Simulation summary

| Compound | Space group | Case | Method | Result | observed |
|---|---|---|---|---|---|
| monoclinic MgZnS2 | Cm, no. 8 | +2.4% (001) biaxial strain, out-of-plane dimension fixed | r2SCAN | strain-induced change in total energy 11.23 meV/atom; mean in-plane normal stress in the tension-positive convention 3.510 GPa | - |
| HfWO4 | Pmn21 | - | PBE | distance from Hf to its farthest first-shell neighbor 2.132 Å | - |
| tetragonal SrCaRuO4 | I4mm, no. 107 | - | HSE06 | net magnetic moment μ 0.29 Bohr magnetons per atom | - |
| hexagonal HfWN2 | P-6m2, no. 187 | ε_biax = -2.4% in the (0001) plane | SevenNet-0 (machine-learned potential) | strain-induced change in total energy 26.16 meV/atom; mean in-plane normal stress in the tension-positive convention -19.58 GPa | - |
| trigonal LiCuIBr | P3m1, no. 156 | - | PBE+U+SOC | computed energy band gap 2.30 eV | - |
| trigonal BeZnO2 | P3m1, no. 156 | ε_biax = -1.5% in the (0001) plane | PBE | computed energy band gap 2.08 eV | - |
| trigonal MgZn3O4 | P3m1, no. 156 | ε_biax = -1.2% in the (11-20) plane | PBEsol+U | computed minimum vertical band gap 1.703 eV | Mg0.25Zn0.75O (alloy, wurtzite, P63mc): band gap 3.8 eV (film, 300 K, optical absorption) |
| orthorhombic NbWTe4 | Pmn21, no. 31 | ε_biax = +1.2% in the (100) plane | PBE+D3(BJ) | D(E) averaged from about 0.4 eV below to about 0.4 eV above EF 0.387 states/eV per atom; mean in-plane normal stress in the tension-positive convention 1.368 GPa | - |